YGe3 (space group Cmcm), -1% biaxial strain in the (100) plane
functional: HSE12s
density of states within about 0.2 eV of the Fermi energy: 0.308 states/eV per atom

Pd5Ag2As (space group I4/mmm), -1.5% (110) biaxial strain
functional: GGA-PBEsol
density of states within about 0.2 eV of the Fermi energy: 0.488 states/eV per atom
strain energy: 2.618 meV per atom
⟨σ∥⟩ (tension positive): -1.681 GPa

Sc3ZnC (space group Cmcm)
functional: r²SCAN
density of states within about 0.2 eV of the Fermi energy: 1.054 states/eV per atom

AgMg5 (space group I4/mcm)
functional: GGA-PBEsol
density of states within about 0.4 eV of the Fermi energy: 0.386 states/eV per atom

Pd4AuAgSn4 (space group Pm)
functional: BEEF-vdW
formation energy per atom: -0.3 eV/atom

GeCl3 (space group R-3), at 2 GPa
functional: G0W0+BSE
electron–hole binding energy of the lowest direct excitonic state: 1.243 eV
optical gap (lowest bright exciton): 5.647 eV
photon energy at which the absorption coefficient reaches 10 μm⁻¹: 5.478 eV
optical reflectance for 589 nm light: 8.157 %
refractive index n (λ = 589 nm): 1.800

PtS (space group P42/m)
functional: GGA-PBEsol
cell volume per atom: 17 Å³/atom
measured: PtS (P42/mmc): volume = 18.36 Å³/atom (diffraction)

Al5PAs3Sb (space group Imm2)
functional: PET-OMAD-S (machine-learned potential)
bulk modulus: 66 GPa

Nb4Pd3 (space group P6/mmm)
functional: PET-MAD-S 1.6 (machine-learned potential)
elastic constant C44: 71.99 GPa
Poisson's ratio (Hill): 0.310
aggregate compressional wave velocity VP: 5.537 km/s
speed of sound (shear waves, polycrystal): 2.906 km/s
Debye characteristic temperature from elastic data: 378.7 K

Sc3FeGa3Ge2 (space group P-62m), -2% (10-10) biaxial strain
functional: GGA-PBEsol
density of states within about 0.2 eV of the Fermi energy: 0.362 states/eV per atom
strain energy: 9.245 meV per atom
⟨σ∥⟩ (tension positive): -4.575 GPa

Cr3Pd7 (space group C2/m), ferromagnetic (010) planes stacked antiferromagnetically
functional: r²SCAN
density of states within about 0.4 eV of the Fermi energy: 1.036 states/eV per atom
max. atomic spin moment ms: 3.491 μ_B
energy difference ΔE relative to the ferromagnetically initialised solution: -103.3 meV per Cr atom

Au2InBi2 (space group P63/mmc)
functional: GGA-PBEsol
density of states within about 0.2 eV of the Fermi energy: 0.347 states/eV per atom

Ba2CoOsO6 (space group P4/mmm), P4/mmm order with 33% unlike pairs
functional: MVS
net magnetic moment μ: 0.3 Bohr magnetons per atom

low cristobalite (SiO2), sheared by +4.5% between the [001] and [110] axes
functional: r²SCAN
electron effective mass: 0.53 m0
measured: SiO2 (amorphous): electron mass = 0.5 m_e (film, tunnelling effective mass, thermally grown thin oxide, Fowler-Nordheim tunnelling)

Ir7Sn (space group Fm-3m)
functional: RPA@r2SCAN
remark: doubtful: it includes the strain energy of another functional's geometry
formation energy per atom: 0.0 eV/atom

InI3, atomically thin sheet
functional: GGA-PBEsol
directionally averaged hole effective mass (harmonic mean): 0.583 m0

Ca2LiAuIn4 (space group Amm2)
functional: HSE06
density of states within about 0.2 eV of the Fermi energy: 0.269 states/eV per atom

Fe2Co2Pd3 (space group R3m)
functional: MACE-MPA-0 (machine-learned potential)
cell volume per atom: 13 Å³/atom

ZrTi4Co (space group P4/mmm)
functional: r²SCAN
net magnetic moment μ: 0.1 Bohr magnetons per atom

MnCoGe (space group P63/mmc)
functional: r²SCAN
remark: doubtful
orbital magnetic moment of the most magnetic element: 0.010 μ_B

Cd5ZnS3Te3 (space group Cm)
functional: HSE06
calculated Eg^dir: 1.528 eV

Se2S (space group P21), at p = 8 GPa
functional: HSE06+D3
calculated Eg^dir: 1.974 eV
directionally averaged hole effective mass (harmonic mean): 0.657 m0

Pt3Cu2Al (space group Cmmm)
functional: HSE06
density of states within about 0.4 eV of the Fermi energy: 0.247 states/eV per atom

Pb5SnS3Te3 (space group P3m1)
functional: r²SCAN
directionally averaged hole effective mass (harmonic mean): 0.174 m0

Ni2GeS4 (space group Fd-3m), -3% biaxial strain in the (001) plane
functional: vdW-DF3-opt1
cell volume per atom: 16 Å³/atom

MoIr (space group Pmma)
functional: LDA
density of states within about 0.4 eV of the Fermi energy: 0.682 states/eV per atom

CrAl4 (space group I4/m), ferromagnetic (001) planes stacked antiferromagnetically
functional: GGA-PBEsol
net magnetic moment μ: 0.0 Bohr magnetons per atom

stannite Cu2ZnSiS4 (space group I-42m), under biaxial strain of +1.6% in the (110) plane, other dimensions fixed
functional: PET-OMat-S (machine-learned potential)
strain energy: 5.344 meV per atom
⟨σ∥⟩ (tension positive): 2.808 GPa

KPdF6 (space group R-3m), uniaxial strain ε = -3.6% along [1-100]
functional: r²SCAN
lattice constant c: 7.229 Å
theoretical density: 3.839 g/cc
⟨dNN⟩: 1.975 Å
minimum first-shell distance around K: 2.625 Å
longest K bond length in the first coordination shell: 2.922 Å
⟨ε⊥⟩: 1.014 %

W2TaS4Te2 (space group P3m1)
functional: rev-vdW-DF2
density of states within about 0.2 eV of the Fermi energy: 0.334 states/eV per atom

Au3Ag7 (space group C2/m)
functional: PET-OMAD-S (machine-learned potential)
remark: without LO-TO splitting
highest optical phonon frequency at Γ: 167 cm⁻¹

Zr2CrWTa4C8 (space group P-1), +1.5% (001) biaxial strain
functional: HSE06
calculated E_gap: 0.0 eV